Calculated properties

[LDA] UFeAs2 (space group P4/nmm), +2% uniaxial strain along [100]: net spin moment = 0.00 Bohr magnetons per atom
[r²SCAN] tetragonal lithium cyanamide (Li2CN2) (space group I4/mmm, No. 139), +1% biaxial strain parallel to (001): direction-averaged hole mass m_h (harmonic mean) = 1.162 mₑ, E_strain = 0.501 meV per atom, direction-averaged in-plane stress σ_ip (positive for tension) = 0.716 GPa
[PBEsol] Sc5Pt4Li (space group P4/mmm): cell volume per atom = 17.8 A^3/atom
[PBEsol] Sc2ZnSb4 (space group P-4m2), +1.6% biaxial strain in the (001) plane: direction-averaged in-plane stress σ_ip (positive for tension) = 1.533 GPa
[r²SCAN] orthorhombic CaCuO2 (space group Cmmm, No. 65), -1.5% biaxial strain parallel to (010): longest O–neighbour distance in the first coordination sphere = 1.942 Å, out-of-plane strain normal to (010) = 0.538 %
[HSE06] monoclinic BaGeAs2O8 (space group C2/m, No. 12): calculated lowest direct bandgap = 5.062 eV, median energy of optical transitions = 12.26 eV
[evGW0@r²SCAN] hexagonal ordered Si0.5Ge0.5 (space group P-6m2, No. 187), +0.75% biaxial strain parallel to (10-10): calculated lowest direct bandgap = 1.413 eV
[SevenNet-l3i5 (machine-learned potential)] rhombohedral Ta2Zn2C (space group R-3m, No. 166): bulk modulus K = 127 GPa
[PBEsol] rhombohedral Na5InF8 (space group R-3m, No. 166): cell volume per atom = 15.0 A^3/atom
[PBEsol] tetragonal Ni2Nb2Si3Ge (space group P4mm, No. 99): lowest optical phonon frequency at Γ (imaginary shown as negative) = 56.96 cm⁻¹
[r²SCAN+rVV10] tetragonal Cd2Sn3ZnO6 (space group P4mm, No. 99): cell length a = 3.903 Å, unit-cell parameter c = 12.16 Å, ρ = 6.652 g/cm3, average nearest-neighbor distance = 2.150 Å
[LDA] cubic Pt7Ni (space group Fm-3m, No. 225): average DOS within approximately ±0.2 eV of the Fermi level = 1.719 states/eV per atom, spin polarisation near the Fermi level = -23.24 %, maximum site-projected spin moment = 0.818 μ_B
[LDA] rhombohedral rhenium hexafluoride (ReF6) (space group R-3, No. 148): net spin moment = 0.14 Bohr magnetons per atom
[HSE06+BSE] CdB2GeO6 (space group R-3): 589 nm refractive index with excitonic contributions included = 1.879
[PBEsol] tetragonal Rb3MnO4 (space group I-42m, No. 121), under 0.5 GPa pressure: cell volume per atom = 20.1 A^3/atom
[PET-OMat-S (machine-learned potential)] trigonal Ag7Ga2 (space group P-3m1, No. 164): Hill-averaged shear modulus G_H = 13.18 GPa, VRH-averaged elastic modulus E = 37.49 GPa, C11 = 117.5 GPa, C12 = 71.26 GPa, C13 = 51.41 GPa, C33 = 134.4 GPa
[r²SCAN+rVV10] hexagonal V5Ge (space group P-62m, No. 189): calculated E_g = 0.00 eV
[PBEsol] tetragonal Ti6ZnSn (space group P4/mmm, No. 123), -2% [001] uniaxial strain: average DOS within approximately ±0.4 eV of the Fermi level = 1.290 states/eV per atom, E_strain = 1.596 meV per atom, uniaxial stress (tension positive) = -1.215 GPa
[PBEsol] tetragonal NaCdAsO4 (space group I-4, No. 82): cell volume per atom = 16.6 A^3/atom; vs lab value: NaCdAsO4 (Pnma): volume = 13.66 Å³/atom (293 K, diffraction)
[PET-OMat-S (machine-learned potential)] Nb2MoIrO8 (space group Imm2): bulk modulus K = 203 GPa
[BEEF-vdW] tetragonal IrMn (space group P4/mmm, No. 123): cell volume per atom = 13.4 A^3/atom; vs lab value: volume = 13.53 Å³/atom (diffraction)
[PBEsol] orthorhombic SrCu3O4 (space group Cmmm, No. 65): net spin moment = 0.06 Bohr magnetons per atom
[PBEsol] monoclinic AlBi3Mo4N12 (space group C2, No. 5): calculated E_g = 0.79 eV
[r²SCAN] monoclinic Ga8AsP3Sb4 (space group C2, No. 5): ρ = 5.135 g/cm3, average nearest-neighbor distance = 2.450 Å, cell length a = 8.238 Å, unit-cell parameter b = 11.55 Å, unit-cell parameter c = 8.240 Å, cell angle beta (conventional cell) = 90.00 deg